Task: estimate the r2SCAN result for Hf2WB6 (space group No. 166).
Answer: bulk modulus 280 GPa

Task: estimate the a learned potential, on a structure that the potential relaxed and DFT didn't result for TiW2Re (space group No. 216).
Answer: volume by a learned potential, on a structure that it relaxed and DFT didn't 15.36 Å³ per atom, formation energy by a learned potential, on a structure that it relaxed and DFT didn't -0.193 eV per atom and energy above rivals by a learned potential, on a structure that it relaxed and DFT didn't 35 meV per atom

Q: What does QSGW with the vertex give for TeSeO4 (space group No. 55)?
A: The band gap by QSGW with the vertex is 5.87 eV and the least direct gap by QSGW with the vertex is 5.87 eV.

Task: estimate the r²SCAN+rVV10 result for K4Pd (space group No. 63).
Answer: plasma frequency along a 2.96 eV, plasma frequency along b 2.29 eV, plasma frequency along c 3.63 eV and highest plasma frequency of any direction 3.63 eV

Task: estimate the PBEsol, from the Fermi surface result for Ge4S5 (space group No. 164).
Answer: mean plasma frequency 2.99 eV

Q: What does r2SCAN give for Mg2InGa4(010) surface (space group No. 44)?
A: The surface energy is 0.68 J/m².

Q: What does HSE06 give for LaMoO3 (space group Pnma)?
A: The volume is 13.1 Å³ per atom.

Task: estimate the r2SCAN result for VB(116) surface (space group No. 141).
Answer: work function 3.77 eV

Task: estimate the r²SCAN with the gap of HSE06, with independent particles result for PdSiSe (space group No. 29).
Answer: film's extinction coefficient k at 248 nm 2.17 and film's refractive index n at 248 nm 1.63

Q: What does r2SCAN give for V3Be7Si2 (space group No. 160)?
A: The resistivity at 300 K is 33.5 μΩ cm.

Task: estimate the r²SCAN+rVV10 result for MgAl2Te4 (space group I-4).
Answer: shear modulus 17 GPa and Young's modulus 44 GPa

Q: What does HSE06+D3 give for HfO2 (space group No. 148)?
A: The volume is 12.2 Å³ per atom.
In experiments on HfO2 (P21/c), the volume is 11.53 Å³/atom (diffraction).

Task: estimate the r2SCAN result for RuB(11-22) surface (space group No. 194).
Answer: surface energy 2.45 J/m²

Task: estimate the HSE06 result for CaZrSiF2 (space group No. 156).
Answer: theoretical band gap 1.18 eV

Task: estimate the r²SCAN+rVV10 result for Cu2Be13Te14 (space group P3m1).
Answer: energy of formation -0.40 eV per atom

Task: estimate the r2SCAN result for SrCaN4 (space group No. 123).
Answer: net moment 0.00 μB per atom

Q: What does isotropic Eliashberg theory in r²SCAN give for YZr2N3 (space group No. 139)?
A: The superconducting temperature by isotropic Eliashberg theory is 8.2 K.

Q: What does r²SCAN+U give for Cu5V2O8 (space group No. 14)?
A: The bulk modulus is 52 GPa.

Q: What does Boltzmann equation in PET-MAD, on a structure that the potential relaxed and DFT didn't give for CdGa4ON4 (space group No. 36) (temperature: 300)?
A: The mean lattice thermal conductivity at 300 K by the Boltzmann equation in a learned potential is 31.13 W/(m K), the mean lattice thermal conductivity with one isotope of each element at 300 K by the Boltzmann equation in a learned potential is 34.52 W/(m K), the mean width of the phonons, as a share of their frequency, at 300 K by the Boltzmann equation in a learned potential is 0.48 %, the share of the lattice thermal conductivity that is tunnelling between modes at 300 K by the Boltzmann equation in a learned potential is 0.71 %, the share of the heat-carrying phonons' scattering that is by four-phonon collisions at 300 K by the Boltzmann equation in a learned potential is 5.3 % and the free path beyond which half of the heat is carried at 300 K by the Boltzmann equation in a learned potential is 60.6 nm.

Task: estimate the r2SCAN result for Co4Rh2O9(0001) surface (space group No. 165) (no spin).
Answer: surface energy 2.05 J/m²

Q: What does an optimally tuned hybrid with spin-orbit coupling give for Hg(IO3)2 (space group P21)?
A: The theoretical band gap is 4.75 eV.

Task: estimate the r2SCAN result for TiTaVO6 (space group No. 102) (remark: without LO-TO splitting).
Answer: top optical phonon 834 cm⁻¹

Q: What does r2SCAN give for Be6Si4CO12 (space group No. 217)?
A: The lowest optical vibration is 204 cm⁻¹ and the width of negative permittivity between 770 and 1250 cm⁻¹ is 246 cm⁻¹.

Task: estimate the r²SCAN+rVV10 result for Na4Ba3SrTi4Ta4O24 (space group No. 160).
Answer: volume 12.3 Å³ per atom

Q: What does r2SCAN give for Mg24Bi8N7 (space group Pm-3m)?
A: The shear modulus is 46 GPa and the Young's modulus is 114 GPa.

Q: What does r²SCANh give for BaTa2O6 (space group P-31m)?
A: The static permittivity is 14.9.
Measurements on BaTa2O6 (phase not stated) find a static permittivity of 22 (film, sputtered).

Q: What does HSE06 give for In2AsP (space group P-4m2) (temperature: 300)?
A: The lattice thermal conductivity along c at 300 K by the Boltzmann equation in HSE06 is 45.50 W/(m K).

Task: estimate the Boltzmann equation in r²SCAN+rVV10 result for GaAl4P5 (space group No. 160) (temperature: 300, grain: 20).
Answer: mean lattice thermal conductivity at 300 K by the Boltzmann equation in r2SCAN 53.50 W/(m K), lattice thermal conductivity in its worst direction at 300 K by the Boltzmann equation in r2SCAN 30.54 W/(m K), ratio of the best direction's lattice thermal conductivity to the worst's at 300 K by the Boltzmann equation in r2SCAN 2.13, mean width of the phonons, as a share of their frequency, at 300 K by the Boltzmann equation in r2SCAN 0.40 %, share of the lattice thermal conductivity that is tunnelling between modes at 300 K by the Boltzmann equation in r2SCAN 0.17 % and mean lattice thermal conductivity in r2SCAN with dispersion forces at 300 K in grains of 20 nm 8.1 W/(m K)

Q: What does r²SCAN+rVV10 give for SrPb4Se5 (space group No. 139)?
A: The volume is 29.3 Å³ per atom.

Task: estimate the r2SCAN result for Mg3Ga3N5(100) surface (space group No. 14).
Answer: surface energy 0.73 J/m²

Q: What does Meep, on r²SCAN+rVV10 give for Re2AgB3 (space group P-3m1)?
A: The contrast of the mask's dense lines is 95.2 % and the mask's difference in best focus between two pitches is 5.7 nm.

Q: What does r2SCAN give for TiGa3 (space group No. 139)?
A: The energy of formation is -0.37 eV per atom.